With the study of a defect in DD-RSH-CAM (on r2SCAN+rVV10's structures), we obtain for N_{i} in ordered Sb2Se2.625S0.375 (space group P-1, #2) a DD-RSH-CAM donor ionization energy of 1.01 eV, a DD-RSH-CAM acceptor transition level of the defect relative to the valence band maximum of 0.52 eV and a deepest defect level from the nearest band edge (DD-RSH-CAM) of 0.52 eV.

Calculations on a (10-11)-oriented surface of Ge6Mn6Sm (space group P6/mmm, #191) with RPBE yield a work function of 4.3 eV.

Calculations on O4PdSm2 (space group I4/mmm, #139) with r²SCAN yield a ΔHf of -2.8 eV/atom.

Calculations on Ti2VO5 (space group Cmcm) with r2SCAN+U yield an incompressibility of 191 GPa.

With B3LYP, we obtain for CCu8S12Si3 (space group P1, #1) an atomic volume of 20 A^3/atom.

Calculations on Cs12F28Ir3Pd (space group Immm, #71) with r²SCAN yield an atomic volume of 21 A^3/atom.

With HSE06, we obtain for PbHfO3 (space group Pbam) a net spin moment of 0.0 μB per atom.

Calculations on a (20-21)-oriented surface of Ca3Cu8Sn4 (space group P63mc, #186) with r²SCAN yield a specific surface energy of 1.1 J/m2.

Calculations on a (20-1)-oriented surface of Pt3Si4 (space group C2/m, #12) with r²SCAN yield a specific surface energy of 1.1 J/m2.

Calculations on AlMg2Rh3 (space group Cmmm, #65) with r²SCAN yield a calculated density of 7.52 g cm⁻³, an energy relative to competing phases of 2 meV per atom, an energy of cohesion of 4.64 eV/atom and a Fermi-level density of states of 0.35 per eV per atom.

With r²SCAN, we obtain for interstitial B in Hf4CN3 (space group R-3m) a change in total magnetization of the cell upon insertion of one B atom of 0.00 Bohr magnetons.

With a fit to the RPA's screening (on r2SCAN's bands), we obtain for K2Ca2Si2O7 (space group P-31m) a screening wavenumber of 1.43 Å⁻¹.

Calculations on Ag2O4SiZn (space group Pc, #7) with r2SCAN+rVV10 yield a calculated density of 6.06 g cm⁻³, an energy relative to competing phases of 10 meV per atom and an energy of cohesion of 4.66 eV/atom.

Calculations on CaIn (space group Pm-3m, #221) with r²SCAN yield a modulus of elasticity in shear of 20 GPa and a Young modulus of 52 GPa.

Calculations on BaPb3O4 (space group P-62c) with r²SCAN yield a calculated density of 8.13 g cm⁻³, an energy relative to competing phases of -9 meV per atom and an energy of cohesion of 4.41 eV/atom.

With r2SCAN+rVV10, we obtain for Gd2Os (space group Fm-3m) a calculated density of 10.87 g cm⁻³, an energy relative to competing phases of 85 meV per atom, an energy of cohesion of 5.82 eV/atom and a Fermi-level density of states of 0.52 per eV per atom.

With r²SCAN, we obtain for Ga2O5Zn2 (space group Pbca, #61) a ΔHf of -1.8 eV/atom.

Calculations on Cu2GeHgS2Te2 (space group C2, #5) with r2SCAN+rVV10, with faces that a learned potential relaxed and DFT didn't yield an E_f (5 nm NP, from slabs relaxed by MLIP, not DFT) of -0.138 eV/atom.

Calculations on Li_{i} in ordered Hg0.25Zn0.75O (space group Pmn21, #31) with r²SCAN (remark: may include the filling of a band) yield a Li binding energy (one added atom) of 1.58 eV and an insertion voltage V_ins (one Li atom added) of 1.58 V.

Calculations on inverse spinel magnesium gallate (space group Imma, #74) with HSE06 yield a theoretical energy band gap of 4.5 eV.

Calculations on lithium metasilicate (space group Cmc21, #36) with HSE06 yield a theoretical smallest valence-to-conduction band separation at the same k-point of 7.55 eV.

Calculations on ordered Hf0.75Ti0.25O2 (space group I-42m, #121) with r²SCAN yield a self-trapped hole (STH) level above Ev of 1.71 eV, a STH binding energy of 0.51 eV and a depth of the small hole polaron state localised on oxygen of 1.71 eV.

With HSEsol, we obtain for FeLi7O24Ta8 (space group P1, #1) a ΔHf of -2.7 eV/atom.

With an independent-particle absorption spectrum (r2SCAN, shifted to HSE06's gap), we obtain for Ag2SeO4 (space group Fddd) (gap: HSE06, wavelength: 589, thickness: 500) a theoretical absorption onset offset E_onset − Eg of 0.59 eV, a n(589 nm) of 1.99 and a Δn(589 nm) of 0.025.

With RPBE, we obtain for a (103)-oriented surface of As2CaNi2 (space group I4/mmm, #139) (remark: on (103), O next to Ca, H to As) a RPBE activation energy for H2O dissociation from the gas phase of 0.46 eV, a dissociation barrier of adsorbed H2O (RPBE) of 0.94 eV, a RPBE energy of the H2O dissociation transition state relative to the gas-phase molecule and clean surface of 0.46 eV and a RPBE energy of H2O fragments coadsorbed on neighboring sites of 0.27 eV.

With HSE06, we obtain for HgSe4SiTl2 (space group I-42m, #121) a theoretical energy band gap of 1.4 eV.

With r2SCAN+rVV10, we obtain for B11CuO54S12 (space group P1, #1) (remark: the magnetic order is undecided) a net spin moment of 0.0 μB per atom.

With r²SCAN, we obtain for AgGaPd4 (space group C2/m, #12) a calculated density of 11.01 g cm⁻³, an energy relative to competing phases of 26 meV per atom, an energy of cohesion of 4.02 eV/atom and a Fermi-level density of states of 0.36 per eV per atom.

Calculations on Se2Ta6Te (space group C2/m, #12) with r2SCAN+D4 yield a modulus of elasticity in shear of 33 GPa and a Young modulus of 85 GPa.

With r²SCAN, we obtain for a (013)-oriented surface of Ag2In2Sr (space group Pnma, #62) a work function of 3.6 eV.

Calculations on ordered Cd0.25Zn0.75O (space group I-42m, #121) with HSE06 yield a theoretical energy band gap of 1.9 eV. Measurements on Cd0.25Zn0.75O (alloy, P63mc) find a band gap of 2.46 eV (film, near-band-edge luminescence).

Calculations on FePd2Pt5 (space group I4/mmm, #139) with r²SCAN yield a calculated density of 17.33 g cm⁻³, an energy relative to competing phases of -11 meV per atom, an energy of cohesion of 5.35 eV/atom and a Fermi-level density of states of 0.79 per eV per atom.